AM05 run on AlTiZn (Immm) finished: volume per atom = 15.0 A^3/atom
r²SCAN run on Mg4SeTe3 (I-42m), -1.6% biaxial strain in the (001) plane finished: volume per atom = 31.4 A^3/atom
HSE06+D3(BJ) run on Cl3HgLi (C2/m) finished: volume per atom = 23.9 A^3/atom
MACE-MPA-0 (machine-learned potential) run on AlBaGaSe4 (P4/nbm), -0.75% isotropic strain within the (001) plane finished: volume per atom = 29.7 A^3/atom
MS-B86bl run on CaO8SeZr2 (Cmmm) finished: volume per atom = 12.5 A^3/atom
HSE run on Ag2SnZn (Cmmm) (remark: doubtful: it relaxed to a cell whose proportions differ from the given one's by over 8%) finished: volume per atom = 19.2 A^3/atom
GGA-PBEsol run on Ag3NbTa (Cmcm) finished: volume per atom = 16.8 A^3/atom
EAM (force field) run on AuPd3 (I4/mmm) finished: volume per atom = 15.3 A^3/atom
GGA-PBEsol run on Sc3InN4 (Pmmn) finished: volume per atom = 11.5 A^3/atom
PET-OMat-S (machine-learned potential) run on CCa2Cu2Ge2 (C2/m) finished: volume per atom = 17.9 A^3/atom
r²SCAN run on Ca2Rh2Zn (Immm) finished: volume per atom = 20.0 A^3/atom
GGA-PBEsol run on BaNb2O6 (C2/m), uniaxial strain ε = -0.8% along [001] finished: volume per atom = 15.4 A^3/atom; vs experiment: unstrained BaNb2O6 (P21/c): volume = 13.86 Å³/atom (diffraction)
BLYP run on SrMgLa2 (Fm-3m) finished: volume per atom = 38.0 A^3/atom
optB88-vdW run on CGe3 (P-4m2) finished: volume per atom = 17.9 A^3/atom
optB86b-vdW run on NiPtW (I4mm) finished: volume per atom = 13.9 A^3/atom
r²SCAN run on In3IrLa4 (Pmm2) finished: volume per atom = 30.6 A^3/atom
HSE run on ordered PbGe0.75Sn0.25 (P3m1) finished: volume per atom = 33.4 A^3/atom
PET-OMat-S (machine-learned potential) run on VFeSb (F-43m), +1% uniaxial strain along [001] finished: volume per atom = 16.2 A^3/atom
GGA-PBEsol run on Al2Ru (I4/mmm), uniaxial strain ε = -0.75% along [110] finished: volume per atom = 13.6 A^3/atom
r²SCAN run on AlIn2P2Sb (P-3m1) finished: volume per atom = 21.5 A^3/atom
HSE06+D3 run on CSe2 (Cmce), at 1.5 gigapascals finished: volume per atom = 26.6 A^3/atom
Stillinger-Weber (force field) run on ordered Hg0.5Cd0.5Se0.75Te0.25 (Pm) finished: volume per atom = 29.4 A^3/atom
GGA-PBEsol run on Mg2STe (I-42d) finished: volume per atom = 27.4 A^3/atom
mBEEF run on Fe2CrCSn (P4/mmm), +1.5% uniaxial strain along [001] finished: volume per atom = 12.4 A^3/atom